Calculated properties

crystal & space group & theory & result & expt. \\
\hline
Sm$_2$CdGe$_2$ & No. 127 & r2SCAN meta-GGA & V$_{zz}$ at the Cd nucleus -3.69 ×10²¹ V/m²; (V$_{xx}$ − V$_{yy}$)/V$_{zz}$ at the Cd site 0.00; V$_{zz}$ at the Ge nucleus -11.3 ×10²¹ V/m²; (V$_{xx}$ − V$_{yy}$)/V$_{zz}$ at the Ge site 0.34; modulus of the germanium nuclear quadrupole coupling e²Qq/h 53.6 MHz; position of the highest-frequency peak in the germanium NQR spectrum 8.86 MHz & - \\
Ca3Si2P4 & P21/c & r2SCAN shifted to the HSE06 gap & refractive index in the long-wavelength limit 2.91; high-frequency dielectric constant 8.49; n(589 nm) 3.40; Δn (long-wavelength limit) 0.140; birefringence at a wavelength of 589 nm 0.261; direct absorption edge (α = 1 μm⁻¹) 2.17 eV & - \\
Rb$_3$Mn$_2$InCl$_9$ & No. 164 & HSE06 hybrid DFT & magnitude of the largest Mn magnetic moment within atomic spheres 4.41 μB; magnitude of the largest In magnetic moment within atomic spheres 0.28 μB & - \\
Sr5Ga2 & Ibam & r2SCAN meta-GGA & −Re(ε)/Im(ε) at a wavelength of 633 nm 0.36; absorptance averaged over the solar spectrum in the opaque limit 44 %; daylight transmission at 10 nm thickness 31 %; hyperbolic spectral bandwidth Δ(ħω) 0.00 eV; average imaginary part of the interband relative permittivity (800–2500 nm) 29 & - \\
LaGaZrO$_5$ & No. 15 & r2SCAN meta-GGA & E(VB) − E(VB−1) 0.00 eV & - \\
Cs2PdRh2S4 & Fmmm & HSE06 hybrid DFT & computed minimum direct band gap 1.28 eV & - \\
Ba$_3$MnPuS$_6$ & No. 167 & r2SCAN+rVV10 & Mn magnetic moment 4.14 μB; Pu magnetic moment 4.26 μB & - \\
Zr2Pd2InBi & I-42d & r2SCAN meta-GGA & computed direct band gap with SOC 0.47 eV & - \\
alpha-LiUO2(AsO4) & P-1 & r2SCAN meta-GGA & number of 6d electrons per uranium atom in filled states 1.7; DOS-weighted average of E − E$_{VBM}$ over occupied U 6d states -3.06 eV; number of 5f electrons per uranium atom in filled states 2.6; DOS-weighted average of E − E$_{VBM}$ over occupied U 5f states -1.48 eV; number of 4s electrons per arsenic atom in filled states 0.6; DOS-weighted average of E − E$_{VBM}$ over occupied As 4s states -8.02 eV & - \\
NiIn4 & Im-3m & r2SCAN meta-GGA & bulk elastic modulus 67 GPa & - \\
Cu$_4$P & No. 121 & r2SCAN meta-GGA & bare intraband plasma frequency ħω_p 4.53 eV; minimum unscreened plasma energy over polarizations 3.32 eV; lowest plasmon energy ħω_pl 16.46 eV; onset of interband transitions 0.31 eV; absorptance averaged over the solar spectrum in the opaque limit 45 %; daylight transmission at 10 nm thickness 19 % & - \\
MoGe$_2$ & No. 180 & r2SCAN meta-GGA & V/N 15 Å³/atom & MoGe2 (Pnma): volume = 15.65 Å³/atom (diffraction) \\
Cs$_6$HI$_3$Cl$_2$ & No. 12 & r2SCAN+rVV10 & hole eff. mass (12° from [10$\bar{1}$]) 12 m0; hole eff. mass (12° from [101]) 33 m0; m*$_h$,b 49 m0 & - \\
hollandite RbCr$_4$O$_8$ & - & r2SCAN meta-GGA & mean local plus induced spin moment per Cr atom 2.25 μB & - \\
Tl$_3$ErBi$_2$Se$_6$ & No. 12 & r2SCAN+rVV10 shifted to the HSE06 gap & refractive index in the long-wavelength limit 3.47; high-frequency dielectric constant 12.0; n(589 nm) 4.53; Δn (long-wavelength limit) 0.076; birefringence at a wavelength of 589 nm 0.230; direct absorption edge (α = 1 μm⁻¹) 1.86 eV & - \\
AlSe & No. 166 & r2SCAN+rVV10 shifted to the HSE06 gap & n$_o$(589 nm) 2.67; refractive index at 589 nm for light polarized along c 2.58 & - \\